DFT results

1. TaV2C (space group P4/nmm): r2SCAN meta-GGA E_form -0.4 eV/atom
2. Ag3MgY4 (space group Pmmm, no. 47): r2SCAN meta-GGA E_form -0.3 eV/atom
3. Ga4MnO8 (space group C2/m, no. 12): r2SCAN meta-GGA E_form -2.1 eV/atom
4. F5RbTh (space group C2/c, no. 15): r2SCAN meta-GGA E_form -4.1 eV/atom
5. Gd3O24Y13 (space group P1, no. 1): r2SCAN meta-GGA E_form -3.8 eV/atom
6. I6TeTl2 (space group P2_1/c, no. 14): r2SCAN+rVV10 E_form -0.4 eV/atom
7. O4SnTi (space group Cmmm, no. 65), spin polarisation off: r2SCAN meta-GGA E_form -2.6 eV/atom
8. CoC4N2H4Cl2 (space group Cmmm, no. 65): r2SCAN meta-GGA E_form -0.2 eV/atom
9. Cd2HgS3 (space group Cc, no. 9): r2SCAN meta-GGA E_form -0.6 eV/atom
10. CrHO2 (space group Pmn2_1, no. 31): r2SCAN+U E_form -1.9 eV/atom [lab value: Cr2O3(H2O) (phase not stated): formation enthalpy -360 kcal/mol, or -1.95 eV/atom (298 K)]
11. Nb2O6Zr (space group P4_2/mnm, no. 136), spin polarisation off: r2SCAN+rVV10 E_form -3.1 eV/atom
12. Cu8S6Si (space group Pmn2_1, no. 31): r2SCANh E_form -0.4 eV/atom
13. Cr2O11Ta2 (space group R-3m, no. 166): r2SCAN meta-GGA E_form -2.4 eV/atom
14. Ba3SbBO3 (space group P63/mmc): r2SCAN meta-GGA E_form -2.5 eV/atom
15. C2TlZr4 (space group Cmcm, no. 63): r2SCAN meta-GGA E_form -0.7 eV/atom
16. C2Cl10Sc7 (space group C2/m, no. 12): r2SCAN meta-GGA E_form -2.1 eV/atom
17. O10U2Y3 (space group C2/m, no. 12): r2SCAN meta-GGA E_form -3.8 eV/atom
18. ClSSr (space group C2/m, no. 12): r2SCAN+U E_form -2.1 eV/atom
19. BiMgPd (space group F-43m, no. 216): r2SCAN+rVV10 E_form -0.5 eV/atom
20. Ga4GeSb2Te (space group I-42m, no. 121): HSE06+D3 E_form -0.2 eV/atom
21. AlCe3 (space group Pm-3m, no. 221): r2SCAN meta-GGA E_form -0.2 eV/atom [lab value: AlCe3 (P63/mmc): formation enthalpy -110 kJ/mol (give or take 0.02, at 300 K, by direct isoperibol calorimetry)]
22. Sr3Ga2O6 (space group Cmc21): r2SCAN meta-GGA E_form -2.6 eV/atom
23. Cu2MgSnS4 (space group P-42m): r2SCAN meta-GGA E_form -0.7 eV/atom
24. PbSi3 (space group P-4m2, no. 115): r2SCAN+rVV10 E_form 0.3 eV/atom
25. half-Heusler AuBiCa: GGA-PBEsol E_form -0.7 eV/atom
26. cubic O3Tl2: r2SCAN+rVV10 E_form -0.8 eV/atom [lab value: formation enthalpy -0.846 eV/atom (298 K)]
27. Ag2CuPO4 (space group P1): HSE06 hybrid DFT E_form -1.2 eV/atom
28. Ac5GeTe4 (space group I4/m): r2SCAN+rVV10 E_form -1.7 eV/atom
29. B2TiW (space group Amm2, no. 38): r2SCAN meta-GGA E_form -0.8 eV/atom
30. Ni2S2Sc7 (space group Imm2, no. 44): r2SCAN meta-GGA E_form -1.0 eV/atom
31. Y2CuGe4 (space group Amm2): r2SCAN+rVV10 E_form -0.7 eV/atom
32. MoPd2 (space group Immm, no. 71): r2SCAN+rVV10 E_form -0.1 eV/atom